Calculated properties

Compound, Symmetry, Case, Method, Result, observed
Ca2HgC3N6, No. 12, -, PBEsol, electron band mass 1.32 m_0, -
MgCdZn2Se4, No. 121, -, M05-2X, computed direct band gap 4.739 eV, -
α-molybdenum ditelluride, -, +3% shear strain between [11-20] and [0001], LDA, computed direct band gap 0.987 eV, unstrained MoTe2 (P63/mmc): smallest direct gap 1.06 eV (spectroscopic ellipsometry)
VTaSiC3, No. 156, "+1% uniaxial strain along [1-100], other dimensions held", LAK, density of states within about 0.2 eV of the Fermi energy 0.415 states/eV per atom, -